DFT results

formula & symmetry & system & method & remark & result & observed \\
\hline
monoclinic RbKLiP & P2$_{1}$/m, No. 11 & - & PBEsol+U & - & calculated minimum direct band gap 0.987 eV & - \\
tetragonal TiZnPb$_{2}$ & P4/mmm, No. 123 & - & HSE06 hybrid DFT & - & volume 22.0 Å³/atom & - \\
monoclinic CdAl$_{2}$O$_{4}$ & P2$_{1}$/m, No. 11 & - & HSE06 hybrid DFT & - & calculated minimum direct band gap 4.279 eV & - \\
rhombohedral TiNb$_{2}$MoO$_{6}$ & R3, No. 146 & in the TiV$_{2}$MoO$_{6}$ lattice & MS-PBEl & - & magnetization M 0.20 Bohr magnetons per atom & - \\
hexagonal Sn$_{2}$Se$_{3}$Te & P$\bar{6}$m2, No. 187 & - & r2SCAN+rVV10 & - & heat of formation -0.12 eV per atom & - \\
rhombohedral KAg$_{2}$PCl$_{6}$ & R3, No. 146 & - & HSE06 hybrid DFT & - & calculated minimum direct band gap 3.927 eV & - \\
Mg2Pt9Ni & P4/mmm & - & r2SCAN+rVV10 & - & heat of formation -0.43 eV per atom & - \\
AlB2-type WB$_{2}$ & P6/mmm, No. 191 & - & optB88-vdW & - & volume 8.9 Å³/atom & volume 8.03 Å³/atom (diffraction) \\
tetragonal ScMnGa & P4/nmm, No. 129 & - & DFT-LDA & - & near-Fermi-level density of states (DOS, window half-width ≈ 0.2 eV) 0.978 states/eV per atom; spin polarization around the Fermi energy 18.36 %; Hill shear modulus 31.03 GPa; aggregate Young's modulus Y (VRH) 84.21 GPa; C11 99.12 GPa; C12 91.98 GPa & - \\
orthorhombic PbCd$_{2}$HgSe$_{4}$ & Aem2, No. 39 & - & PET-OMat-S (machine-learned potential) & - & v$_{t}$ (polycrystal) 1.056 km/s; Debye temperature (elastic) 111.6 K & - \\
trigonal Sn$_{3}$Si$_{5}$C$_{8}$ & P3m1, No. 156 & - & rSCAN & - & near-Fermi-level density of states (DOS, window half-width ≈ 0.4 eV) 0.171 states/eV per atom & - \\
tetragonal LuFeC$_{2}$ & P4/nmm, No. 129 & - & PBEsol+DMFT & - & largest lasting magnetic moment of any d shell in the paramagnetic regime 0.545 μ_B; instantaneous d-shell moment (maximum over sites) 1.812 μ_B; ratio of the quasiparticle effective mass to the band mass 1.595 & - \\
monoclinic CuNi$_{3}$Sn$_{3}$ & Cm, No. 8 & - & GGA-PBEsol & - & volume 16.3 Å³/atom & - \\
trigonal PbGeSi & P$\bar{3}$m1, No. 164 & (0001) biaxial strain, ε = +1.2% & r2SCAN meta-GGA & - & volume 26.7 Å³/atom & - \\
monoclinic Sr$_{4}$ZnCdO$_{6}$ & C2/m, No. 12 & - & HSE06 hybrid DFT & - & volume 15.7 Å³/atom & - \\
tetragonal Ga$_{2}$Al$_{4}$P$_{3}$Sb$_{3}$ & P$\bar{4}$m2, No. 115 & P$\bar{4}$m2 ordering, 44% unlike pairs & GGA-PBEsol & - & calculated minimum direct band gap 0.399 eV & - \\
Pd5In & C2/m & - & GGA-PBEsol & - & calculated electronic band gap 0.00 eV & - \\
monoclinic SrGeP$_{2}$O$_{8}$ & C2/m, No. 12 & (001) biaxial strain, ε = -2.4% & GGA-PBEsol & - & median photon energy of the optical transitions 11.73 eV; E(ε) − E(0) 11.10 meV per atom; ⟨σ$_{∥}$⟩ (tension positive) -5.849 GPa & - \\
rhombohedral MgCd$_{4}$S$_{3}$Se$_{2}$ & R3m, No. 160 & - & r2SCAN meta-GGA & - & effective mass of electrons 0.15 m0 & - \\
triclinic C$_{3}$S$_{8}$ & P$\bar{1}$, No. 2 & at 3 GPa & HSE06+D3(BJ) & - & calculated electronic band gap 1.82 eV & - \\
trigonal RbIrPO$_{6}$ & P312, No. 149 & - & r2SCAN meta-GGA & - & heat of formation -1.48 eV per atom & - \\
tetragonal Fe$_{2}$Co$_{9}$Cu & P4/mmm, No. 123 & - & PET-OMat-S (machine-learned potential) & - & volume 11.1 Å³/atom & - \\
rhombohedral InBiS$_{2}$ & R$\bar{3}$m, No. 166 & - & HSEsol & - & near-Fermi-level density of states (DOS, window half-width ≈ 0.2 eV) 0.119 states/eV per atom & - \\
MnFe4Al3 & P4/mmm & -2% uniaxial strain along [001] & GGA-PBEsol & doubtful: the run may have ended in a false, metastable or unconverged electronic or spin state & magnetization M 0.26 Bohr magnetons per atom & - \\